tin monoxide in P31c by PBE → formation energy -1.20 eV per atom [measured: SnO (P4/nmm): formation enthalpy -285.8 kJ/mol (298 K, Barin thermochemical tables)]